Calculated properties

Q: What does r2SCAN give for a (001)-oriented surface of Ta12Au6N5 in C2/m (slab: large)?
A: The adsorption energy of H by r2SCAN is -0.05 eV.

Q: What does r2SCAN give for Cs2NiPd29S4 in P1 (remark: the magnetic order is undecided)?
A: The largest atomic moment is 1.08 μB, the magnetisation is 0.11 T and the size of the spin polarisation at Fermi level is 19 %.

Q: What does r2SCAN, averaged at 300 K, over all directions give for Zn3Be10S13 in P6_3?
A: The mean hole mass is 1.08 mₑ.

Q: What does HSE06 give for Sr4YAlO6Cl2 in Pmma?
A: The calculated least direct gap is 5.31 eV.

Q: What does HSE06 give for Cu2SiS3 in Cmc2_1?
A: The calculated least direct gap is 2.65 eV.
When Cu2SiS3 (Cc) is measured, the band gap is 2.56 eV (powder).

Q: What does r2SCAN+rVV10 give for Ga4SbAsP2 in Pc?
A: The bulk modulus is 76 GPa.

Q: What does r2SCANh give for Ca3Ag8PtV16O48 in P4?
A: The calculated band gap is 2.57 eV.

Task: estimate the r2SCAN+rVV10 result for NdCoSi in P4/nmm (remark: 4f moments left out).
Answer: net magnetic moment 0.00 μB per atom

Task: estimate the r2SCAN+rVV10 result for Cu9Mg2GaSn4Te16 in P2.
Answer: bulk modulus 52 GPa

Task: estimate the the study of doping limits (r2SCAN+rVV10, against HSE06's band edges) result for Zn15SnTe16 in I-43m.
Answer: p-type doping limit above the valence-band top -0.60 eV and n-type doping limit below the conduction-band bottom 1.34 eV

Q: What does r2SCAN give for B2 ScCu in Pm-3m?
A: The mean energy of a set of vacancies is 1.55 eV.

Q: What does r2SCAN give for NaSrAg in Cmcm?
A: The formation energy is -0.17 eV per atom.

Q: What does r2SCAN give for Hf5Rh2In4 in Pbam?
A: The formation energy is -0.56 eV per atom.

Q: What does LDA give for a (10-11)-oriented surface of WC-type molybdenum monocarbide?
A: The surface energy is 3.94 J/m².

Q: What does r2SCAN+rVV10 give for RbTi4O3N2 in R-3m?
A: The share of the equilibrium shape on its main form of face is 63 %, the elongation of the equilibrium shape is 1, the sphericity of the equilibrium shape is 0.63 and the formation energy of a 5 nm particle is -2.318 eV per atom.

Q: What does r2SCAN give for Li17MnHfTa17O36 in Cm?
A: The bulk modulus is 177 GPa.